First-principles data

crystal, symmetry, system, lab value, functional, remark, result
AgCu₄ intermetallic, #123, "(110) face, 7.6 Å thick film", -, r²SCAN+SOC, -, N(E) within ~0.2 eV of E_F 0.322 states/eV per atom
zirconium germanide (Zr₅Ge₄), #193, "Ti_Zr defect (7-fold site), 1-in-20 replacement", -, r²SCAN, -, energy of substitution 0.62 eV
VSn₂ intermetallic, #140, -, -, HSE, -, calculated E_g 0.00 eV
barium manganese oxide (Ba₂MnO₄), #139, -, -, r²SCAN, not the ground state, length of lattice vector a 3.934 Å; unit-cell edge length c 13.23 Å; ρ_calc 6.384 g/cm^3; average distance from each atom to its closest neighbor 2.163 Å; shortest interatomic distance d_min 1.912 Å
Cu₃Sn intermetallic, #194, "Cd_Cu defect, 1-in-18 replacement", -, r²SCAN, -, N(E) within ~0.4 eV of E_F 0.240 states/eV per atom
Pb8STe7, P-1, "In substituting for Pb (site 2 of 4), 1 in 16", -, r²SCAN, -, energy of substitution 0.53 eV
CeAg2In, Fm-3m, -, a = 7.108 Å (L21 type (Heusler)), GGA-PBEsol, -, length of lattice vector a 6.994 Å; ρ_calc 9.138 g/cm^3; average distance from each atom to its closest neighbor 3.028 Å; mean bond length at the Ce site for 8-fold coordination 3.028 Å
MnNiZn₆ intermetallic, #123, "Vac_Mn× defect, 32 atoms per supercell, pure elements as reference", -, GGA-PBEsol, -, ΔE_f 0.32 eV
ferroelectric NbLiO₃, #161, "Ca_Nb defect, 1-in-8 replacement", -, GAM, -, total magnetic moment per cell 2.999 Bohr magnetons; largest single-site spin moment (m_max) 0.670 Bohr magnetons
ordered In₀.₅Ga₀.₂₅Al₀.₂₅N, #111, -, -, r²SCAN, -, length of lattice vector a 4.687 Å; unit-cell edge length c 4.758 Å
SnCsTe₂S, #2, "Sb_S defect, 1-in-6 replacement", -, PBEsol+D3, doubtful: it includes the strain energy of another functional's geometry, energy of substitution 2.01 eV
Cr4BiSe8, R-3m, -, -, r²SCAN, -, length of lattice vector a 7.281 Å; unit-cell edge length c 20.39 Å
Cd5Zn5S8Se2, Cm, "neutral Zn vacancy (site 5 of 5), 40-atom cell, from the pure elements", -, GGA-PBEsol, -, ΔE_f 3.98 eV
yttrium hafnium nitride (YHfN₂), #166, "(112̄0) face, 4.9 Å thick film", -, optB88-vdW, -, N(E) within ~0.2 eV of E_F 0.528 states/eV per atom
ScPt₃Al₂ intermetallic, #194, "(101̄0) face, 3.7 Å thick film", -, DFT-LDA, -, N(E) within ~0.2 eV of E_F 0.625 states/eV per atom
PtCu₃Zn₄ intermetallic, #51, -, -, HSE, -, N(E) within ~0.4 eV of E_F 0.236 states/eV per atom
orthorhombic NiGe, #62, -, volume = 13.40 Å³/atom (diffraction), GGA-PBEsol, -, volume 13.1 Å3/atom
ordered Ba₀.₇₅Ca₀.₂₅Te₀.₂₅Se₀.₇₅, #38, -, -, PET-MAD-S 1.6 (machine-learned potential), -, formation energy -2.28 eV/atom
thortveitite-type In₂Ge₂O₇, -, "Au_In defect, 1-in-6 replacement", undoped In2Ge2O7 (C2/m): band gap = 4.43 eV, CAM-B3LYP, -, calculated widest gap in the density of states around E_F 5.078 eV; calculated energy gap between occupied and unoccupied states 5.078 eV
Sc₅Zn₄Al intermetallic, #123, "(101) face, 13.0 Å thick film", -, r²SCAN, -, surface energy σ 1.66 J m⁻²
Ba₂AgZn₃ intermetallic, #69, "Cd_Ag defect, 1-in-4 replacement", -, r²SCAN, -, energy of substitution -0.05 eV
WVGeSi₃, #99, "Ga_Ge defect, 1-in-4 replacement", -, DFT-LDA, -, N(E) within ~0.4 eV of E_F 0.350 states/eV per atom
V₂Al intermetallic, #139, -, -, r²SCAN, -, N(E) within ~0.4 eV of E_F 0.908 states/eV per atom
PdYBC, #129, "(100) face, 9.3 Å thick film", -, GGA-PBEsol, -, E_vac − E_F 3.77 eV